Formula & Space group & Theory & Remark & Result & lab value \\
\hline
NiSi2 & Fm-3m & LDA & - & mean atomic volume 12.8 Å³ per atom & volume 13.17 Å³/atom (diffraction) \\
Ga2AlBAs4 & P-42m & HSE06 & - & mean atomic volume 20.3 Å³ per atom & - \\
K2VCl3F & Immm & r2SCAN+D3(BJ)-ATM & not the ground state & total magnetic moment per atom 0.43 μB per atom & - \\
NaLiTiF6 & P312 & PBEsol & - & polycrystalline transverse sound velocity 2.941 km s⁻¹; elastic-constant Debye temperature T_D 431.3 K & - \\